Calculations on AlB₅N₆ (R32) ([112̄0] axis strained uniaxially by -1.6%) with MACE-MPA-0+D3(BJ) (machine-learned potential) (remark: doubtful: it relaxed to a cell whose proportions differ from the given one's by over 8%) yield a volume per atom of 10.6 Å³/atom. With PET-MAD-S 1.6 (machine-learned potential), we obtain for SnGa₂Te₄ (I4̄m2) (at 4 GPa) a volume per atom of 27.2 Å³/atom. Calculations on spinel CdCr₂S₄ (Fd3̄m) (ferromagnetic order) with PBE yield a volume per atom of 19.5 Å³/atom. In experiments on CdCr2S4 (Fd-3m), the volume is 19.05 Å³/atom (diffraction). With PET-OMAD-S (machine-learned potential), we obtain for Al₄PAs₂Sb (Pm) (-2.25% biaxial strain parallel to (010)) a volume per atom of 23.0 Å³/atom. Calculations on α′-NaV₂O₅ with PBEsol yield a volume per atom of 12.2 Å³/atom. When NaV2O5 (Pmmn) is measured, the volume is 12.12 Å³/atom (diffraction). Calculations on 1T-SnSe2 (P-3m1) with PBE+D3(BJ) yield a volume per atom of 25.6 Å³/atom. Experiment gives it a volume of 25.64 Å³/atom (diffraction). With PBEsol+D3(BJ), we obtain for Be₂SeS (P4̄m2) a volume per atom of 14.9 Å³/atom. With LDA, we obtain for layered Li2MnO3 (C2/m) a volume per atom of 7.8 Å³/atom. Experiment gives it a volume of 8.24 Å³/atom (diffraction). With PBEsol, we obtain for Sr₄ZrHf₃O₁₂ (Pmmm) (at 2 GPa) a volume per atom of 13.7 Å³/atom. With PBEsol, we obtain for MnAu2 (I4/mmm) (+3% biaxial strain in the (001) plane) a volume per atom of 16.6 Å³/atom. With r2SCAN, we obtain for SnCSi2O8 (C2) a volume per atom of 12.0 Å³/atom. With PBEsol, we obtain for Mg₅S₃SeTe (R3m) a volume per atom of 25.2 Å³/atom. Calculations on NiInSi (I4mm) with PW91 yield a volume per atom of 16.6 Å³/atom. With PBE+D3(BJ), we obtain for Zn₂Cl₃Br (P3m1) a volume per atom of 22.1 Å³/atom. With PBEsol, we obtain for Pt6GeSi2 (P31m) (+2.25% biaxial strain in the (0001) plane) (remark: doubtful: the cell's symmetry or starting geometry may have kept it from a lower structure) a volume per atom of 14.8 Å³/atom. With LDA, we obtain for SnSi₃O₈ (R3m) a volume per atom of 19.0 Å³/atom. With MACE-MPA-0 (machine-learned potential), we obtain for Pb2MgSSe2 (Immm) (+2% biaxial strain in the (010) plane) a volume per atom of 27.3 Å³/atom. Calculations on tetragonal CsO₂ (I4/mmm) (at 6 GPa) with LDA yield a volume per atom of 18.0 Å³/atom. In experiments on CsO2 (I4/mmm) at ambient pressure, the volume is 24.55 Å³/atom (diffraction). Calculations on CoFe (P21/m) with MEAM (force field) yield a volume per atom of 11.4 Å³/atom. Experimentally, CoFe (Pm-3m) has a volume of 11.66 Å³/atom (diffraction). With r2SCAN, we obtain for InYTeSe (Ima2) a volume per atom of 30.2 Å³/atom. With PBEsol, we obtain for NbAs (I4₁md) (-3% biaxial strain parallel to (100)) a volume per atom of 16.6 Å³/atom. As measured, unstrained NbAs (I41md) has a volume of 17.39 Å³/atom (diffraction). Calculations on MgGeO3 (R32) (-0.8% biaxial strain in the (11-20) plane) with rigid-ion Morse (force field) yield a volume per atom of 9.7 Å³/atom. Experimentally, unstrained MgGeO3 (C2/c) has a volume of 10.88 Å³/atom (293 K, diffraction). With LDA, we obtain for Ni₄N (P4̄3m) (-1% biaxial strain parallel to (001)) a volume per atom of 9.9 Å³/atom. Calculations on NdCrO₃ (Pm3̄m) with PBEsol (remark: not the ground state) yield a volume per atom of 11.0 Å³/atom. As measured, it has a volume of 11.77 Å³/atom (diffraction).